Simulation summary

According to DFT (PBE), Ag3Ba4Ge20 [Pm-3n] has an average volume per atom of 24.6 Å3/atom. Experiment gives it a volume of 23.59 Å³/atom (diffraction). According to HSE06+D3, ZnErCsTe3 [Cmcm] has an average volume per atom of 33.3 Å3/atom. In experiments on it, the volume is 35.01 Å³/atom (153 K, diffraction). According to rVV10, yellow InCl has an average volume per atom of 29.6 Å3/atom. In experiments on it, the volume is 29.56 Å³/atom (diffraction). At the MS2 level, orthorhombic SiS2 shows an average volume per atom of 28.4 Å3/atom. As measured, SiS2 (Ibam) has a volume of 24.96 Å³/atom (diffraction). According to AM05, Ta2Ba3Se9 [P2_1/c] has an average volume per atom of 28.3 Å3/atom. In the lab, Ta2Ba3Se9 (P21/c) shows a volume of 28.37 Å³/atom (273 K, diffraction). At the revTPSS level, D019 Al3Y [P6_3/mmc] shows an average volume per atom of 19.3 Å3/atom. At the HSE06+D3 level, C15 Co2Zr shows an average volume per atom of 14.4 Å3/atom. Experimentally, it has a volume of 13.89 Å³/atom (diffraction). According to AM05, MnAl2O4 spinel [Fd-3m] has an average volume per atom of 9.8 Å3/atom.